Sc$_4$As$_3$S (Cmmm, no. 65), -1% biaxial strain parallel to (001) by r²SCAN => lowest optical-branch frequency at the BZ center (negative for an imaginary mode) 118.1 cm-1
Sc$_2$SbSe (R$\bar{3}$m, no. 166) by PBEsol => bulk modulus B$_0$ 79 GPa
intermetallic Ta$_3$Nb$_4$ (I4/mmm, no. 139) by r²SCAN => mean atomic volume 18.0 Å3/atom
ZrKCs$_2$OCl$_5$ (I4mm, no. 107) by r2SCAN+rVV10 => calculated band gap E$_g$ 4.05 eV
intermetallic WMo$_5$ (C2/m, no. 12) by HSE06 => mean atomic volume 15.5 Å3/atom
Ga3AsN2 (I-4m2) by BEEF-vdW => mean atomic volume 15.3 Å3/atom
cadmium mercury zinc selenide (CdHg$_3$Zn$_2$Se$_6$) (P3m1, no. 156) by PBEsol (remark: without LO-TO splitting) => highest-frequency Γ mode without LO–TO splitting 220 cm-1
potassium sodium selenide (KNaSe) (F$\bar{4}$3m, no. 216) by PET-OMAD-S (machine-learned potential) => mean atomic volume 31.7 Å3/atom; vs observed: KNaSe (Pnma): volume 28.00 Å³/atom (diffraction)
intermetallic LaIrRh (Imma, no. 74) by PBEsol => lowest optical-branch frequency at the BZ center (negative for an imaginary mode) 50.44 cm-1
V5RuGe2 (P-4m2) by PET-OMAD-S (machine-learned potential) => elastic constant C$_{44}$ 88.22 GPa, VRH Poisson's ratio 0.279, longitudinal sound velocity v$_l$ (polycrystalline) 6.399 km s⁻¹, speed of sound (shear waves, polycrystal) 3.541 km s⁻¹, elastic Debye temperature θ$_D$ 499.6 K
Cu$_4$Cd$_4$S$_7$Se (P3m1, no. 156) by HSE06 => calculated band gap E$_g$ 0.00 eV
calcium tin selenide (CaSn$_3$Se$_4$) (Pm$\bar{3}$m, no. 221) by HISS => mean atomic volume 26.9 Å3/atom
intermetallic LaPdInGa$_2$ (I$\bar{4}$m2, no. 119) by BEEF-vdW => density of states within about 0.2 eV of the Fermi energy 0.463 states/eV per atom
indium aluminum antimonide (InAl$_4$Sb$_5$) (Cm, no. 8) by DSH => calculated band gap E$_g$ 1.78 eV
scheelite NbLuO$_4$ by HSE06 => density ρ 7.662 g/cm3, mean NN distance 1.936 Å, lattice parameter a 5.145 Å, unit cell dimension c 10.87 Å, mean bond length at the Nb site for 4-fold coordination 1.863 Å
Mg$_4$CdS$_4$Se (I$\bar{4}$m2, no. 119) by PBEsol => elastic constant C$_{33}$ 66.57 GPa, elastic constant C$_{44}$ 25.73 GPa, VRH Poisson's ratio 0.360, longitudinal sound velocity v$_l$ (polycrystalline) 5.198 km s⁻¹, speed of sound (shear waves, polycrystal) 2.428 km s⁻¹, elastic Debye temperature θ$_D$ 283.5 K
Cd$_2$Si$_2$P$_3$Bi (C2, no. 5) by GW (G0W0@HSE06) => calculated lowest direct band-gap energy E$_{dir}$ 1.212 eV
Ti2SiGe (Cmmm) by r2SCAN-L => density of states within about 0.2 eV of the Fermi energy 0.570 states/eV per atom, mean magnitude of the group velocity on the Fermi surface 3.285 10⁵ m/s
Mg2Cd4S3Se3 (Cm) by HSE06 => lowest optical-branch frequency at the BZ center (negative for an imaginary mode) 46.93 cm-1
Mg$_4$Te$_3$S (P$\bar{4}$3m, no. 215) by MS2 (remark: doubtful: it includes the strain energy of another functional's geometry) => ΔH$_f$ -1.07 eV/atom
intermetallic SrMg$_2$PtCd (I4mm, no. 107), fixed SrMg$_2$PtIn cell by PBEsol => c-axis resistivity scaling figure of merit (ρ$_{0λ}$) 14.26 10⁻¹⁶ Ω m²
Zr2SnPtS8 (P3m1), on the lattice of Ti2SnPtS8 by r²SCAN => calculated lowest direct band-gap energy E$_{dir}$ 1.450 eV
molybdenum aluminum nitride (MoAlN$_2$) (P3m1, no. 156) by PET-MAD-S 1.6 (machine-learned potential) => ΔH$_f$ -0.84 eV/atom
silver sulfide (Ag$_2$S) (C2/m, no. 12) by HSE06+D3(BJ) => calculated band gap E$_g$ 0.00 eV; vs observed: Ag2S (monoclinic, P21/c): band gap 1.0 eV